crystal & space group & system & theory & remark & result & experiment \\
\hline
Cd3ZnS4 & P3m1 & - & GLLB-SC & - & calculated smallest valence-to-conduction band gap at the same k-point 2.474 eV & - \\
MoTiSi₂ & Pmm2 & - & r2SCAN+rVV10 & - & volume per atom 14.4 Å3/atom & - \\
NaRbO & F-43m & - & vdW-DF-cx & - & E_f -1.19 eV atom⁻¹ & - \\
LaY2LuO6 & P3m1 & -1% biaxial strain in the (0001) plane & HSE06 & - & calculated bandgap 5.52 eV & - \\
PtCoMoTa & Pmmm & - & HSE06 & - & average DOS within approximately ±0.2 eV of the Fermi level 0.359 states/eV per atom; average band velocity magnitude at EF 7.510 10⁵ m/s & - \\
In₂TeS₄ & C2/m & (001) plane strained biaxially by -2.25%, remaining dimensions unchanged & r2SCAN+D3(BJ) & - & E_strain 5.405 meV per atom; half-trace of the in-plane stress tensor (compression negative) -1.594 GPa & - \\
Ti₃C & Immm & - & SCAN+rVV10 & - & average DOS within approximately ±0.2 eV of the Fermi level 0.872 states/eV per atom; average band velocity magnitude at EF 2.477 10⁵ m/s & - \\
V₃Ta₂C₂N₃ & P-6m2 & - & MACE-MPA-0 (machine-learned potential) & - & E_f -0.68 eV atom⁻¹ & - \\
CdCN₂ & R-3m & - & PBEsol & - & volume per atom 13.1 Å3/atom & volume = 13.10 Å³/atom (diffraction) \\
AlGa₄P₂As₃ & R3m & - & r2SCAN & - & calculated bandgap 1.51 eV & - \\
Ga₂MgTe₃Se & P1 & - & r2SCAN & - & volume per atom 30.9 Å3/atom & - \\
PbCsCO₃F & P-6m2 & (0001) biaxial strain, ε = +1.5% & PBEsol & - & E_strain 1.909 meV per atom; half-trace of the in-plane stress tensor (compression negative) 1.367 GPa & - \\
SnTe2 & R-3m & - & r2SCAN+D3(BJ) & - & wavenumber of the lowest-lying optical phonon at the Brillouin zone centre (negative if imaginary) 74.25 cm⁻¹ & - \\
pyrite-type ZnS₂ & - & - & SCAN+rVV10 & - & E_f -0.56 eV atom⁻¹ & - \\
ZnSrAsH & P3m1 & - & QSGW & - & calculated bandgap 2.47 eV & - \\
W5MoAl2 & P-4m2 & - & mBEEF & - & average DOS within approximately ±0.2 eV of the Fermi level 0.412 states/eV per atom & - \\
Ni₂TiZrGe₄ & P4mm & - & HSE06 & doubtful: the cells may be in different spin or electronic states, so their differences needn't come from the stated change & average DOS within approximately ±0.2 eV of the Fermi level 0.428 states/eV per atom & - \\
N₂O & Pnma & - & LDA & - & calculated bandgap 5.19 eV & - \\
ZnBe₃S₃Se & P3m1 & - & PBEsol & - & E_f -0.92 eV atom⁻¹ & - \\
In₂AlGaSbAs₃ & Pmm2 & - & PET-OMAD-S (machine-learned potential) & - & θD from elastic constants 252.2 K & - \\
Tl₂SiCl₆ & Fm-3m & - & WC & - & calculated bandgap 2.66 eV & - \\
B3P2N & P3m1 & - & PET-OMat-S (machine-learned potential) & - & second-order elastic constant C44 144.2 GPa; Poisson's ratio νH in the Hill approximation 0.226; Vickers hardness HV from an empirical formula 18.98 GPa; aggregate compressional wave velocity VP 10.76 km s⁻¹; vt (polycrystal) 6.400 km s⁻¹; θD from elastic constants 986.7 K & - \\
IrRuY & Imma & (001) biaxial strain, ε = -3% & HSE06 & - & calculated bandgap 0.00 eV & - \\
TlAgSe & Pnma & using the AgTlTe cell parameters & HSE06 & - & calculated bandgap 0.00 eV & - \\